{"compound": "Cr2InGaO6", "space_group": "Pm", "system": "on the lattice of Mo2InGaO6", "method": "r²SCAN", "remark": "doubtful: the cells may differ in a second way, such as a distortion that only some of them made, so their differences needn't come from the stated change", "lowest q = 0 optical phonon frequency ν_opt (minus sign if imaginary) [cm-1]": 67.86}
{"compound": "CuTlSSe", "space_group": "I2₁2₁2₁, #24", "method": "PET-MAD-S 1.6 (machine-learned potential)", "remark": "without LO-TO splitting", "top zone-centre optical mode [cm-1]": 282}
{"compound": "LiBeP", "space_group": "R-3m", "method": "SCAN+rVV10", "remark": "doubtful: the cell isn't fully relaxed", "CBM effective mass [m_e]": 0.32}
{"compound": "PbSi3C3Sn", "space_group": "Pm", "system": "+2% biaxial strain in the (001) plane", "method": "AM05", "DOS within ~0.2 eV of EF [states/eV per atom]": 0.289, "energy difference ΔE with respect to the unstrained lattice [meV atom⁻¹]": 7.874, "mean biaxial stress (tension positive) [GPa]": 3.906}
{"compound": "Mg2Si", "space_group": "Fm-3m", "system": "+1% biaxial strain in the (111) plane", "method": "r2SCAN0", "atomic volume [Å³ per atom]": 21, "experiment": "unstrained Mg2Si (Fm-3m): volume 21.34 Å³/atom (diffraction)"}
{"compound": "MgYAgCu", "space_group": "F-43m", "method": "HSE06", "calculated energy band gap [eV]": 0.0}
{"compound": "NaLuO₂", "space_group": "P6₃/mmc, #194", "system": "at a pressure of 4 GPa", "method": "r²SCAN", "a [Å]": 3.274, "c [Å]": 10.97, "density [g/cc]": 7.501, "mean nearest-neighbor separation [Å]": 2.280, "smallest first-neighbour distance of lutetium [Å]": 2.219, "largest Lu–ligand distance in the first coordination shell [Å]": 2.219}
{"compound": "zincblende aluminum phosphide", "space_group": "F-43m, #216", "system": "-2.4% (111) biaxial strain", "method": "r2SCANh", "calculated energy band gap [eV]": 2.2, "experiment": "unstrained AlP (F-43m): band gap 2.5 eV (0 K)"}
{"compound": "CrMoSi₄C₆", "space_group": "P3m1, #156", "method": "r²SCAN", "density [g/cc]": 4.203, "mean nearest-neighbor separation [Å]": 1.901, "a [Å]": 3.098, "c [Å]": 15.79, "Cr-site bond length averaged over the 4 nearest neighbours [Å]": 1.949}
{"compound": "Ca2LaCu", "space_group": "P4mm", "method": "PBEsol", "remark": "without LO-TO splitting", "top zone-centre optical mode [cm-1]": 162}
{"compound": "Zn₃LaAl₈", "space_group": "P3m1, #156", "method": "r²SCAN", "density [g/cc]": 4.062, "mean nearest-neighbor separation [Å]": 2.717, "a [Å]": 5.467, "c [Å]": 8.701, "Zn-site bond length averaged over the 16 nearest neighbours [Å]": 3.205}
{"compound": "ScAsS₃Se", "space_group": "P1, #1", "method": "HSE06", "calculated direct band gap [eV]": 1.872}